Simulation summary

- K3GaF6 (I4/m): HSE06 density 3.027 g/cm³, mean distance to the nearest neighbour 2.133 Å, lattice constant a 6.100 Å, lattice constant c 8.876 Å, mean distance from the Ga site to its 6 nearest neighbours 1.903 Å
- orthorhombic MgHg3STe3 (Amm2): PET-OMat-S (machine-learned potential) shear modulus (Hill average) 12.60 GPa, Young's modulus (Hill average) 33.85 GPa, Poisson's ratio (Hill average) 0.344, longitudinal speed of sound in a polycrystal 2.870 km/s, transverse speed of sound in a polycrystal 1.401 km/s, elastic Debye temperature 145.1 K
- rhombohedral Na2LiCu3Ge6 (R32): N12-SX calculated band gap 0.00 eV
- face-centered cubic Au, uniaxial [110] strain of +2.4%: LDA volume 16.9 Å³ per atom; vs measured: unstrained Au (Fm-3m): volume = 16.96 Å³/atom (diffraction)